Computed values

crystal, space group, system, experiment, theory, remark, result
Li3YSc2S3Te3, P31m, +0.8% biaxial strain in the (10-10) plane, -, PBEsol, -, E(ε) − E(0) 0.786 meV atom⁻¹; mean in-plane stress σ_∥ (positive = tensile) 0.651 GPa
SrAgO2, No. 123, -, -, LDA, -, average DOS within approximately ±0.2 eV of the Fermi level 0.150 states/eV per atom; ⟨v_F⟩ 8.411 10⁵ m/s
cubic boron phosphide, -, +1.5% shear deformation between [110] and [001], -, r2SCAN, -, E(ε) − E(0) 1.617 meV atom⁻¹; shear stress 2.960 GPa
Ga2Al2N3P, No. 156, "under uniaxial strain of +2.4% in the [1-100] direction, other dimensions fixed", -, HSE06, -, average DOS within approximately ±0.2 eV of the Fermi level 0.027 states/eV per atom
lithium hexafluorogermanate (Li2GeF6), No. 162, -, Li2GeF6 (P321): volume 10.48 Å³/atom (diffraction), r2SCAN, -, volume per atom 9.6 Å3/atom
MgHfAg4, No. 65, at a pressure of 1.5 GPa, -, HSE06, without LO-TO splitting, highest phonon wavenumber at q = 0 (without LO–TO splitting) 233 cm^-1
BaNiCu2, No. 160, -, -, PBEsol, -, lowest optical-branch frequency at the BZ center (negative for an imaginary mode) 44.83 cm^-1
NaCaBN2, No. 119, -, -, PET-MAD-S 1.6 (machine-learned potential), -, E_form -1.06 eV per atom
Sr3SnO4, No. 38, -, -, GW (G0W0@PBE), -, computed energy gap 3.11 eV
Mg3CdO4, No. 187, -, -, revPBE0, -, computed energy gap 3.90 eV
Ni3Al2Si, No. 123, -, -, SevenNet-0 (machine-learned potential), -, bulk modulus B_0 186 GPa
PbPO2Br, No. 107, -, -, PET-OMAD-S (machine-learned potential), without LO-TO splitting, highest phonon wavenumber at q = 0 (without LO–TO splitting) 471 cm^-1
Mg3ZnS4, No. 65, -, -, HSE06, -, computed energy gap 2.25 eV
ZnCdSn2P3As, No. 1, +1% biaxial strain parallel to (001), -, HSE06, -, computed energy gap 1.06 eV
Zn2Y2Cu2As3P, No. 8, -2% biaxial strain parallel to (001), -, PBEsol, -, E(ε) − E(0) 4.234 meV atom⁻¹; mean in-plane stress σ_∥ (positive = tensile) -1.974 GPa
InGa3Al2Sb6, No. 25, -, -, r2SCAN, -, polycrystalline P-wave velocity 4.297 km s⁻¹; transverse sound velocity v_t of the polycrystalline aggregate 2.477 km s⁻¹; Debye temperature from elastic wave velocities 263.2 K
La6MnZnN2, I4/mmm, -, -, PBEsol, -, D_calc 7.034 g/cm^3; average nearest-neighbour interatomic distance 2.589 Å; lattice constant a 5.354 Å; lattice parameter c 16.17 Å; average nearest-neighbor distance around Zn (CN = 8) 3.156 Å; average nearest-neighbor distance around Mn (CN = 8) 3.156 Å
Hf2Pb, No. 63, -, -, r2SCAN, without LO-TO splitting, highest phonon wavenumber at q = 0 (without LO–TO splitting) 156 cm^-1
Zr2TaRh, No. 123, -, -, HSE06, -, computed energy gap 0.00 eV
Na2BiIO6, No. 225, -, -, HSE06, -, D_calc 5.629 g/cm^3; average nearest-neighbour interatomic distance 2.116 Å; lattice constant a 8.262 Å; average of the 12 shortest interatomic distances from the Na site 2.928 Å
gallium niobate (GaNbO4), No. 18, -, -, GW (G0W0@r2SCAN), -, computed min. direct gap 3.763 eV
SiP, P-3m1, "+1% biaxial strain in the (0001) plane, other dimensions held", unstrained SiP (Cmc21): band gap 1.71 eV, r2SCAN50, -, computed energy gap 3.12 eV
BeCdSn2P4, No. 82, -, -, LDA, doubtful, m_e* 0.09 m_0
strontium zinc oxide (SrZnO2), No. 63, -, "SrZnO2 (Pnma): band gap 3.95 eV (nanostructure, optical absorption edge)", HSE06, -, computed min. direct gap 3.772 eV
NbNi4, No. 87, -, -, PBEsol, -, elastic tensor component C33 302.0 GPa; elastic tensor component C44 118.9 GPa; directionally averaged bare plasma frequency 2.920 eV; unscreened plasma energy in the basal plane 3.026 eV; Drude ħω_p (c-axis component) 2.697 eV; mean ρ_0 × λ over crystal directions 12.11 10⁻¹⁶ Ω m²
Ga4As2BiP, No. 82, -, -, r2SCAN, -, lattice constant a 5.777 Å; lattice parameter c 11.54 Å; D_calc 5.765 g/cm^3; average nearest-neighbour interatomic distance 2.455 Å; shortest Ga nearest-neighbour distance 2.406 Å; distance from gallium to the furthest atom in its first coordination sphere 2.663 Å
SnTiPtSe6, R3, -, -, rVV10, -, average DOS within approximately ±0.4 eV of the Fermi level 0.426 states/eV per atom; highest zone-center phonon frequency of the computed cell 214.9 cm^-1
MoGeSi, No. 12, -, -, PBEsol, -, bulk modulus B_0 199 GPa
CdHgZn2Se4, No. 8, +2% uniaxial deformation along [100], -, r2SCAN, -, computed min. direct gap 0.741 eV
SiGe3O8, P-4, -, -, HSE06+BSE, -, binding energy E_b of the lowest-energy direct exciton 1.390 eV; lowest optically allowed excitonic transition energy 4.801 eV; n_BSE(589 nm) 1.664
CsRb3K2As2, P3m1, at 3 GPa, -, r2SCAN, without LO-TO splitting, highest phonon wavenumber at q = 0 (without LO–TO splitting) 164 cm^-1
TaRuNiAl, No. 216, -, -, r2SCAN, -, E_form -0.52 eV per atom